Compound & Symmetry & System & Functional & Remark & Result & measured \\
\hline
TlPbI₃ (thallium lead iodide) & Cmcm & Sb_Pb defect, site fraction 1/6 & r²SCAN & - & lattice constant a 4.637 Å; lattice constant b 15.10 Å; lattice constant c 12.14 Å; mean distance from the doped site to its 6 nearest neighbours 3.152 Å; change in volume per atom 0.101 % & - \\
Co₄CdSi₃ & R3 & - & PBEsol & - & lattice constant a 6.304 Å; lattice constant c 8.197 Å; density 7.636 g/cm³; mean distance to the nearest neighbour 2.314 Å; mean distance from Cd to its 13 nearest neighbours 2.653 Å & - \\
NbCrN & P4/nmm & Cu_Cr defect, site fraction 1/8 & r²SCAN & - & lattice constant a 3.010 Å; lattice constant c 7.380 Å; mean distance from the doped site to its nearest neighbour 2.222 Å; change in volume per atom 0.402 % & - \\
MgNi4O8 & R-3m & N substituting for O (3-fold site), 3.12% N & PBEsol & - & lattice constant a 5.638 Å; lattice constant c 14.60 Å; mean distance from the doped site to its 3 nearest neighbours 1.862 Å; change in volume per atom -0.227 % & - \\
SrNiSn2Ge & I4mm & - & r²SCAN & - & lattice constant a 4.621 Å; lattice constant c 10.58 Å & - \\
V₅Ga₃ & I4̄m2 & - & r²SCAN & - & lattice constant a 3.669 Å; lattice constant c 16.20 Å; density 7.065 g/cm³; mean distance to the nearest neighbour 2.595 Å; shortest distance between two atoms 2.594 Å & - \\
Mg₄Y₃Cu₂ & - & thin (001)-oriented layer, film thickness ~8 Å, plane indexed on the ordered lattice & PBEsol & - & lattice constant a 3.546 Å; lattice constant b 15.46 Å; mean distance to the nearest neighbour 2.817 Å; height between the outermost atoms 5.434 Å & - \\
scheelite lanthanum niobate & - & - & r²SCAN & - & lattice constant a 5.406 Å; lattice constant c 11.62 Å & - \\
Sr₂In & P31m & Ag_In defect (6-fold site), site fraction 1/9 & r²SCAN & - & lattice constant a 9.293 Å; lattice constant c 4.835 Å; mean distance from the doped site to its 6 nearest neighbours 3.292 Å; change in volume per atom -0.630 % & - \\
KMnF3 & P21/m & - & PBEsol & not the ground state & lattice constant a 5.884 Å; lattice constant b 8.343 Å; lattice constant c 5.896 Å; density 3.466 g/cm³; mean distance to the nearest neighbour 2.223 Å; β of the conventional cell 90.09 ° & KMnF3 (perovskite, Pm-3m): density = 3.42 g/cm³ \\
In₃Al₃P₂As₄ & C222 & S_As defect, S doping level: 25% & r²SCAN & - & lattice constant a 5.899 Å; lattice constant b 17.21 Å; lattice constant c 5.783 Å; mean distance from the doped site to its 4 nearest neighbours 2.545 Å; change in volume per atom -0.469 % & - \\
RbYIn₂Cl₆ & R3 & Br_Cl defect (site 2 of 2), site fraction 1/24 & PBEsol & - & lattice constant a 7.723 Å; lattice constant c 19.50 Å; mean distance from the doped site to its nearest neighbour 2.830 Å; change in volume per atom 0.627 % & - \\
Fe₅GaP & P4/mmm & Mn_Fe defect (12-fold site), site fraction 1/20 & r²SCAN & - & lattice constant a 3.644 Å; lattice constant c 6.476 Å; mean distance from the doped site to its 12 nearest neighbours 2.595 Å; change in volume per atom -0.108 % & - \\
K3NaP2O6F2 & P-3m1 & - & r²SCAN & - & lattice constant a 5.731 Å; lattice constant c 7.352 Å & a = 5.761, c = 7.374 Å (diffraction) \\
Pd₃Ni₄Ge₄ & Imm2 & Sb_Ge defect (9-fold site), site fraction 1/12 & r²SCAN & - & lattice constant a 3.841 Å; lattice constant b 10.86 Å; lattice constant c 7.204 Å; mean distance from the doped site to its 9 nearest neighbours 2.609 Å; change in volume per atom 1.738 % & - \\
ZrPd₆Si₄ & P6̄m2 & - & r²SCAN & - & lattice constant a 7.127 Å; lattice constant c 3.731 Å & - \\
Ta₃AlC & Cmcm & Hf_Ta defect (15-fold site), Hf doping level: 16.7% & r²SCAN & - & lattice constant a 3.216 Å; lattice constant b 11.03 Å; lattice constant c 8.523 Å; mean distance from the doped site to its 2 nearest neighbours 2.239 Å; change in volume per atom 2.226 % & - \\
TiIrAl₂ & - & thin (100)-oriented layer, thickness ≈ 8 Å & PBEsol & - & lattice constant a 3.885 Å; lattice constant b 7.701 Å; mean distance to the nearest neighbour 2.565 Å; height between the outermost atoms 6.019 Å & - \\
ScHfTaO₆ & P4₂nm & - & r²SCAN & - & lattice constant a 4.789 Å; lattice constant c 9.481 Å & - \\
KAgF₆ & R3̄m & - & r²SCAN & - & lattice constant a 7.542 Å; lattice constant c 7.136 Å & - \\
Rb₂LiAsO₄ & P2₁ & Ba_Rb defect (7-fold site), site fraction 1/8 & HSE06 & - & lattice constant a 5.823 Å; lattice constant b 7.806 Å; lattice constant c 6.570 Å; mean distance from the doped site to its 7 nearest neighbours 2.844 Å; change in volume per atom -1.244 % & - \\
Zr₂Pd₂Cu₂GaAl & P4̄m2 & - & r²SCAN & - & lattice constant a 4.450 Å; lattice constant c 6.369 Å; density 8.152 g/cm³; mean distance to the nearest neighbour 2.728 Å; mean distance from Al to its 8 nearest neighbours 2.722 Å & - \\
anti-Ruddlesden-Popper Sr₄Sb₂O & I4/mmm & - & r²SCAN & - & lattice constant a 4.988 Å; lattice constant c 17.32 Å; density 4.701 g/cm³; mean distance to the nearest neighbour 2.861 Å; mean distance from Sb to its 9 nearest neighbours 3.493 Å & - \\
Ni₅Si & C2/m & - & PBEsol & - & lattice constant a 7.647 Å; lattice constant b 3.495 Å; lattice constant c 4.880 Å; density 8.591 g/cm³; mean distance to the nearest neighbour 2.420 Å; mean distance from Si to its 12 nearest neighbours 2.443 Å & - \\